DFT results

When tetragonal tricobalt phosphide (space group No. 129) is calculated with GGA-PBEsol, the crystallographic density Dx is 7.92 g/cc, the energy above the convex hull of competing phases is 34 meV atom⁻¹ and the total density of states (TDOS) at EF is 0.70 per eV per atom.

When orthorhombic AgInGa2As2S2 (space group No. 25) is calculated with HSE, the atomic volume is 24 Å³ per atom.

We ran r²SCAN on tetragonal Zr2Nb2In (space group No. 129) and found that its E_f is -0.2 eV/atom.

We ran Boltzmann equation in the hybrid HSE06 on rhombohedral LuV(BO3)2 (space group No. 148) (temperature: 300, grain: 50) (remark: without scattering by spins) and found that its mean phonon thermal conductivity at 300 K from Boltzmann transport with the HSE06 hybrid functional is 10.63 W m-1 K-1, its HSE06 Boltzmann-transport lattice thermal conductivity κl along the poorest-conducting direction at 300 K is 9.51 W m-1 K-1, its lattice thermal conductivity anisotropy ratio κ_max/κ_min at 300 K (BTE, HSE06) is 1.18 and its isotropically averaged κph for 50 nm grains at 300 K at the HSE06 level is 4.9 W m-1 K-1.

When triclinic Rb2GeH2 (space group No. 2) is calculated with r²SCAN (remark: the magnetic order is undecided), the total magnetic moment per atom is 0.0 μ_B/atom.

When AlGeSe (space group R-3m) is calculated with AMSET (on HSE06's bands), the electron mobility (μe) in the PD is 145.3 cm²/(V s) and the photodiode hole mobility μh is 360.8 cm²/(V s).

We ran Boltzmann equation in PET-OMat, on a structure that the potential relaxed and DFT didn't on orthorhombic GdYThO2NH3 (space group No. 44) (temperature: 300) and found that its wave-like tunneling fraction of κL at 300 K from the Boltzmann transport equation with a machine learning potential is 0.93 %, its relative weight of the four-phonon channel in the scattering of phonons that carry heat, from MLIP-based Boltzmann transport at 300 K is 4.9 %, its phonon mean free path at 50% cumulative lattice thermal conductivity at 300 K (BTE, machine-learning potential) is 100.3 nm, its κL along a at 300 K (MLIP, BTE) is 16.82 W m-1 K-1, its lattice thermal conductivity along the b axis at 300 K from the Boltzmann transport equation with a machine-learning potential is 14.32 W m-1 K-1 and its c-axis κ_lat at 300 K from Boltzmann transport with a machine-learned force field is 9.96 W m-1 K-1.

When monoclinic Tl2CuCdScTe4 (space group No. 8) is calculated with strained cells' stresses (r2SCAN), the longitudinal modulus used as AMSET input is 49 GPa.

When hexagonal Ta3WN4 (space group No. 187) is calculated with r²SCAN, the crystallographic density Dx is 15.32 g/cc, the energy above the convex hull of competing phases is 96 meV atom⁻¹, the atomization energy per atom is 7.42 eV/atom and the total density of states (TDOS) at EF is 0.37 per eV per atom.

We ran r2SCAN+rVV10 on MgAlBiTe (space group R3m) and found that its E_f is -0.5 eV/atom.

We ran r²SCAN on the (120) surface of orthorhombic ordered Ge0.25Si0.75 (space group No. 33) and found that its surface energy σ is 1.2 J/m2.

When LiBO2 (space group I-42d) (temperature: 300) is calculated with Boltzmann equation in PET-MAD, on a structure that the potential relaxed and DFT didn't, the wave-like tunneling fraction of κL at 300 K from the Boltzmann transport equation with a machine learning potential is 2.00 %, the relative weight of the four-phonon channel in the scattering of phonons that carry heat, from MLIP-based Boltzmann transport at 300 K is 3.0 %, the phonon mean free path at 50% cumulative lattice thermal conductivity at 300 K (BTE, machine-learning potential) is 62.1 nm, the κL along a at 300 K (MLIP, BTE) is 32.84 W m-1 K-1, the lattice thermal conductivity along the b axis at 300 K from the Boltzmann transport equation with a machine-learning potential is 32.84 W m-1 K-1 and the c-axis κ_lat at 300 K from Boltzmann transport with a machine-learned force field is 30.92 W m-1 K-1.

When the (120) surface of monoclinic Tl2SrSb4Si4O20 (space group No. 7) is calculated with r2SCAN+rVV10 (remark: may be polar), the surface energy σ is 1.3 J/m2.

We ran r²SCAN on tetragonal Y4ZrRuRhN (space group No. 107) and found that its shear modulus G is 46 GPa and its modulus of elasticity is 120 GPa.

We ran HSE on rhombohedral Li3Sc4Ni4Zn3Sb7 (space group No. 146) and found that its atomic volume is 19 Å³ per atom.

We ran HSE on rhombohedral SbSiTe3 (space group No. 148) and found that its calculated electronic band gap is 0.9 eV. When it is measured, the band gap is 0.6 eV (powder, optical absorption edge).

When NaCuMgTiO4 (space group P21/m) is calculated with r2SCAN+U, the total magnetic moment per atom is 0.0 μ_B/atom.

We ran HSE on cubic TlAlF6 (space group No. 225) and found that its calculated electronic band gap is 5.3 eV.

When Cu2HgZnBr6 (space group C2) is calculated with r2SCAN+rVV10, the bulk modulus is 25 GPa.

When tetragonal Co2TeO6 (space group No. 136) is calculated with HSE, the calculated minimum direct band gap is 2.94 eV and the calculated Eg (with SOC) is 2.93 eV.

When monoclinic Cu3In2AlO6 (space group No. 12) is calculated with r²SCAN, the crystallographic density Dx is 6.10 g/cc, the energy above the convex hull of competing phases is 46 meV atom⁻¹ and the atomization energy per atom is 4.71 eV/atom.

When CsTaN2 (space group I-42d) is calculated with r²SCAN, the crystallographic density Dx is 6.66 g/cc, the energy above the convex hull of competing phases is -250 meV atom⁻¹ and the atomization energy per atom is 5.68 eV/atom.

When monoclinic La2RuN3 (space group No. 15) is calculated with r2SCAN+rVV10, the atomic volume is 15 Å³ per atom.

When LiC (space group Cmcm) is calculated with r²SCAN, the total magnetic moment per atom is 0.0 μ_B/atom.

When rhombohedral Ca4LaN3 (space group No. 166) is calculated with vdW-DF-cx, the E_f is -1.0 eV/atom.

When rhombohedral phosphorus trifluoride (space group No. 160) is calculated with HSE06+D3, the calculated electronic band gap is 7.2 eV.

We ran Boltzmann equation in r2SCAN, with Cu's mass set to 6.9 on tetragonal CuBe2AlS4 (space group No. 82) (temperature: 300, grain: 20, mass of: Cu, mass: 6.9) and found that its direction-averaged κL (20 nm grains, 300 K, r²SCAN phonon BTE, one element's mass changed) is 8.35 W m-1 K-1.

We ran r2SCANh on monoclinic Ca4MgAl10C10 (space group No. 12) and found that its atomic volume is 13 Å³ per atom.

When YNbO4 (space group P2/c) is calculated with HSE, the calculated electronic band gap is 5.0 eV. Experiment gives YNbO4 (monoclinic fergusonite, C2/c) a band gap of 4.55 eV (powder, UV-vis diffuse reflectance).

We ran r²SCAN on the (211) surface of cubic BeS3 (space group No. 217) (remark: may be polar) and found that its surface energy σ is 0.3 J/m2.

We ran r²SCAN on monoclinic Mg2HgZnSb4 (space group No. 7) and found that its total magnetic moment per atom is 0.0 μ_B/atom.

We ran r²SCAN on the (100) surface of CaIn4Te3 (space group I4/mcm) and found that its surface energy σ is 0.3 J/m2.